Calculated properties

* stishovite (silicon(IV) oxide) in #136, (101) facet, 11.3 Å film: PBEsol mean distance to the closest neighbouring atom 1.715 angstrom, height difference between the highest and lowest nuclei in the film 10.75 angstrom, smallest interatomic separation 1.645 angstrom
* Ti2PtNiSi2 (100) surface in #31, 7.4 Å film: PET-OMat-S (machine-learned potential) surface energy per unit area 2.24 J/m²
* titanium diphosphate (TiP2O7) in #205, Ge-on-P substitution (Ge_P), 1 in 8: PBEsol substitution energy 4.67 eV
* NaLi3Ta4O12 in R32: r2SCAN V/N 10.9 A^3/atom
* Al2In2GaP5 in #6, neutral P monovacancy (V_P) (site 8 of 10), 40-atom cell: PBE avg. 1NN radial relaxation around the defect (+ outward, − inward) -0.174 angstrom, greatest distance moved by any host atom 0.538 angstrom
* LiNbO3-type ZnGeO3 in R3c, (11-20) surface, 10.1 Å film: PBEsol EA 5.85 eV
* InGaP2 in #166, neutral In monovacancy (V_In), 28-atom cell: r2SCAN avg. 1NN radial relaxation around the defect (+ outward, − inward) 0.111 angstrom, greatest distance moved by any host atom 0.115 angstrom
* SrH4O3 in #26, atomically thin sheet, 1 layer: PBE+D3(BJ) electron effective mass m* 0.68 mₑ
* Bi2InSbTe6, neutral Te vacancy (next to 3 Bi, 1 In and 2 Sb) in a sheet, 20-atom cell, from the pure elements: PW91 (remark: doubtful: it includes the strain energy of another functional's geometry) defect formation enthalpy ΔHf 1.40 eV
* HfNbAlC in #164, N-on-C substitution (N_C) (next to 6 Nb), 1 in 8: LDA (remark: doubtful: it includes the strain energy of another functional's geometry) substitution energy -1.97 eV
* perovskite NaSbO3 in Pnma: PBE crystal density 5.414 g cm⁻³, mean distance to the closest neighbouring atom 2.071 angstrom, a-axis length 5.540 angstrom, cell length b 7.795 angstrom, lattice constant c 5.476 angstrom, mean Sb–neighbor distance (6 nearest neighbors) 2.014 angstrom [experiment: a = 5.438, b = 7.662, c = 5.382 Å (diffraction, on the paper's own axes); NaSbO3 (brizziite, R-3): density 4.95 g/cm³ (calculated from X-ray cell)]
* yttrium orthoniobate (YNbO4) in #22: PBE a-axis length 5.689 angstrom, cell length b 5.690 angstrom, lattice constant c 11.07 angstrom, crystal density 4.554 g cm⁻³, mean distance to the closest neighbouring atom 2.024 angstrom, mean Nb–neighbor distance (6 nearest neighbors) 2.012 angstrom [experiment: YNbO4 (C2/c): density 5.52 g/cm³]